How well do first-principles methods describe Ru(NH3)4(HSO3)2 (P21/c)?

### Volume
| source | value | notes |
|---|---|---|
| r²SCAN+rVV10 | 8.15 Å³/atom | calculated |
| measured | 8.57 Å³/atom | diffraction |